DFT (PBEsol) run on Pb3SnSe3Te (space group R3m) finished: volume per atom = 29 Å^3/atom
optB88-vdW run on ZrTiSi2 (space group Amm2) finished: volume per atom = 17 Å^3/atom
rigid-ion Morse (force field) run on BaSr3O4 (space group Pm-3m), under biaxial strain of -2% in the (001) plane finished: volume per atom = 17 Å^3/atom
PET-OMAD-S (machine-learned potential) run on ScInAlN3 (space group P3m1) finished: volume per atom = 11 Å^3/atom
r2SCAN+rVV10 run on B19 WIr (space group Pmma), under biaxial strain of -0.75% in the (010) plane finished: volume per atom = 15 Å^3/atom; vs measured: unstrained WIr (Pmma): volume = 14.78 Å³/atom (diffraction)
DFT-LDA run on Cs2AgAuTiS4 (space group C222), pressure: 1.5 GPa finished: volume per atom = 24 Å^3/atom
DFT (PBEsol) run on LiNCO (space group Cmcm) finished: volume per atom = 11 Å^3/atom
SevenNet-0 (machine-learned potential) run on Hf3Ge3N8 (space group R-3m), under biaxial strain of -1.5% in the (11-20) plane finished: volume per atom = 12 Å^3/atom
DFT-LDA run on WPd3 (space group P63/mmc) finished: volume per atom = 14 Å^3/atom
MS1 run on Na2H2I3Br (space group Fmm2) finished: volume per atom = 30 Å^3/atom
r2SCAN+D3(BJ) run on YCuS2 (space group P2/m) finished: volume per atom = 20 Å^3/atom; vs measured: YCuS2 (Pnma): volume = 21.06 Å³/atom (diffraction)
r2SCAN0 run on cadmium selenide (space group R3m) finished: volume per atom = 29 Å^3/atom; vs measured: CdSe (P63mc): volume = 28.05 Å³/atom (diffraction)
DFT (PBEsol) run on Mn4Fe3Ni (space group Fmm2) finished: volume per atom = 10 Å^3/atom
r2SCAN meta-GGA run on AgIn2S3I (space group Cm) finished: volume per atom = 28 Å^3/atom
r2SCAN meta-GGA run on KTlSe2 (space group I4/mcm) finished: volume per atom = 30 Å^3/atom
DFT (PBEsol) run on Hf2RhCu3 (space group P4mm) finished: volume per atom = 15 Å^3/atom
DFT (PBEsol) run on CoSi (space group Pnma), +0.5% uniaxial strain along [010] finished: volume per atom = 11 Å^3/atom
HISS run on ScPtPd2 (space group P4/mmm), at 15 GPa finished: volume per atom = 15 Å^3/atom
r2SCAN meta-GGA run on MgAg2SiTe4 (space group I-4) finished: volume per atom = 31 Å^3/atom
r2SCAN meta-GGA run on hafnium indium carbide (space group R3m) finished: volume per atom = 18 Å^3/atom
HSE06 hybrid DFT run on KLaSSe (space group R3m) finished: volume per atom = 31 Å^3/atom
r2SCAN meta-GGA run on Cs2TeCl2Br4 (space group I4/mmm) finished: volume per atom = 36 Å^3/atom
MACE-MPA-0 (machine-learned potential) run on pyrochlore Lu2V2O7, -2.4% uniaxial strain parallel to [110] finished: volume per atom = 11 Å^3/atom
PET-OMat-S (machine-learned potential) run on TaCrC (space group P3m1), +1.5% biaxial strain in the (11-20) plane finished: volume per atom = 12 Å^3/atom
SCAN+rVV10 run on CsCa4As3 (space group P4/mmm) finished: volume per atom = 35 Å^3/atom
DFT (PBEsol) run on YCo2P2 (space group I4/mmm) finished: volume per atom = 13 Å^3/atom
r2SCAN meta-GGA run on Hf3Ti3In2 (space group C222) finished: volume per atom = 20 Å^3/atom
PET-OMat-S (machine-learned potential) run on alpha-tungsten, +0.5% uniaxial strain parallel to [111] finished: volume per atom = 16 Å^3/atom; vs measured: unstrained W (Im-3m): volume = 15.85 Å³/atom (298 K, diffraction)
rMS-RPBEl run on CsAgC2 (space group P4/mmm) finished: volume per atom = 33 Å^3/atom
r2SCAN+D3(BJ) run on Hf3SSe2Te3 (space group P3m1), under biaxial strain of -1.5% in the (0001) plane finished: volume per atom = 27 Å^3/atom
HSE06 hybrid DFT run on LiSrP (space group P-6m2) finished: volume per atom = 22 Å^3/atom
SevenNet-l3i5 (machine-learned potential) run on KLi2VO4 (space group I-42m) finished: volume per atom = 13 Å^3/atom